K4(C4H4O6)2·H2O (C2): calculated and measured properties

Volume. Experiment gives 11.05 Å³/atom (135 K, diffraction). Calculations give 10.77 Å³/atom with r2SCAN+rVV10.